Computed values

Y3Zn [Pm-3m], (100) surface by r2SCAN meta-GGA → surface energy 0.9 J/m²
AgI4Br5 [C2, No. 5] by r2SCAN+rVV10 → volume 34 Å³ per atom
Li2Mn3Fe2O10 [Cm, No. 8], element: Li by r2SCAN+U → energy above rivals once emptied of Li 113 meV per atom
TaBO4 [P4/nbm, No. 125] by r2SCAN meta-GGA → computed least direct gap 2.09 eV
KFeBr3 [Pnma, No. 62] by r2SCAN meta-GGA → volume 28 Å³ per atom
SrZnO2 [Pnma, No. 62] by r2SCAN meta-GGA → computed band gap 2.8 eV [measured: SrZnO2 (Pnma): band gap = 3.95 eV (nanostructure, optical absorption edge)]
Pb2Fe(CN)6 [P-3], compare: mixture by DFT-LDA → volume in LDA 15.34 Å³ per atom, formation energy in LDA 0.176 eV per atom
YHS [P63/mmc] by DD-r2SCANH with spin-orbit coupling → computed band gap 3.2 eV
Ga2Zr3N4 [R-3m, No. 166] by GGA-PBE → net moment 0.0 μB per atom
YAlO3 [Pnma, No. 62] by GGA-PBE → volume 10 Å³ per atom [measured: YAlO3 (P63/mmc): volume = 12.34 Å³/atom (diffraction)]
Eu3Ga8 [Immm] by GGA-PBE → net moment 1.9 μB per atom
CsTcH8 [Cc, No. 9], compare: mixture by LDA against the same mixture → energy in LDA above the mixture of its competing phases -19 meV per atom
NaLiB2O4 [P21/c, No. 14] by r2SCAN+rVV10 → net moment 0.0 μB per atom
Li4MgOsO6 [C2] by r2SCAN meta-GGA (remark: the magnetic order is undecided) → net moment 0.0 μB per atom
Ti3Sn [Pm-3n, No. 223] by GGA-PBE → bulk modulus 113 GPa
KNa2FeF6 [Fm-3m] by r2SCAN+U → energy of formation -2.7 eV per atom